Simulation summary

Ni(OH)2 [P-3m1] was studied in r2SCAN+U+rVV10, where its maximum local magnetic moment equals 1.72 μB, its magnetization equals 0.00 T and its energy of the lowest non-ferromagnetic order relative to the ferromagnetic state equals -1 meV per magnetic atom. As measured, it has an ordered moment of 2 μB (beta, brucite type, powder, for Ni, neutron diffraction).
CdBeO2 [I-42d] was studied in DFT-r2SCAN, where its volume equals 10.3 Å3/atom.
Sr2FeAlO6 [P4/mmm] was studied in r2SCANh (remark: the magnetic order is undecided), where its maximum local magnetic moment equals 2.91 μB, its magnetization equals 0.42 T and its energy of the lowest non-ferromagnetic order relative to the ferromagnetic state equals 28 meV per magnetic atom.
VCo5 [Cmmm] was studied in DFT-r2SCAN, where its modulus of rigidity equals 105 GPa and its tensile modulus equals 265 GPa.
Within DFT-r2SCAN, the (20-21) surface of Sr2In7 [P-3m1] is found to have an E_surf of 0.50 J m⁻².
ZrTiCo [Imma] was studied in DFT-r2SCAN, where its bulk modulus K equals 126 GPa.
LiBiGeTe3 [P3m1] was studied in r2SCAN+D4, where its volume equals 28.9 Å3/atom.
Ag2MgGeTe4 [I-42m] was studied in DFT-r2SCAN, where its volume equals 32.0 Å3/atom.
A (010) slab of Ra2GeS4 [Pnma] was studied in r2SCAN+rVV10, where its E_surf equals 0.50 J m⁻².
strontium hexafluorosilicate [Fm-3m] was studied in DFT-HSE06, where its calculated VBM–CBM gap equals 9.31 eV.
Th3Bi2N2 [C2/m] was studied in DFT-r2SCAN, where its mass per unit volume equals 10.55 g cm⁻³, its signed distance to the hull of all other phases (positive above) equals -33 meV/atom, its cohesive energy of the solid equals 6.06 eV per atom and its density of states at the Fermi level equals 0.02 per eV per atom.
Ba2InSbO6 [Fm-3m] was studied in DFT-HSE06, where its calculated minimum direct band gap equals 2.62 eV.
A (01-12) slab of CaBeO2 [P3_121] was studied in DFT-r2SCAN, where its E_surf equals 1.36 J m⁻².
Within DFT-HSE06, MgBe2Te3 [Cc] is found to have a calculated minimum direct band gap of 3.13 eV.
Within PBEsol, quasi-harmonic to first order, A15 V3Ge is found to have a mean linear thermal expansivity at 300 K calculated with the PBEsol functional of 7.8 ppm/°C, a PBEsol mean coefficient of linear thermal expansion (CLTE) between 300 and 1000 K of 8.4 ppm/°C, a mode-averaged Grüneisen parameter at 300 K calculated with the PBEsol functional of 1.54 and a PBEsol temperature derivative of pressure at constant volume at 300 K of 4.66 MPa/K.
Within DFT-r2SCAN, Mg5Se4S [R-3m] is found to have a calculated VBM–CBM gap of 2.52 eV.